We ran HSE06+D3 on C3H8ClNO4 (No. 14) and found that its a is 8.025 Å, its cell length b is 8.086 Å, its length of lattice vector c is 9.671 Å, its theoretical density is 1.692 g/cc, its mean distance to the closest neighbouring atom is 1.170 Å and its ∠(a, c) of the conventional cell is 99.65 degrees. Experimentally, it has a = 8.1, b = 8.269, c = 9.997 Å (single crystal, 293 K, single-crystal X-ray diffraction, on the paper's own axes).
When MgLaPd2 (No. 166) is calculated with vdW-DF-cx, the density of states within about 0.2 eV of the Fermi energy is 0.465 states/eV per atom and the Fermi velocity averaged over the Fermi surface is 5.171 10⁵ m/s.
We ran MVS on SrCaB4C4 (P4/mcc) and found that its electron band mass is 0.75 mₑ.
We ran DFT-HSE06 on Ru2P2SeS (P-1) (P-1 order with 36% unlike pairs) and found that its average volume per atom is 15 A^3/atom.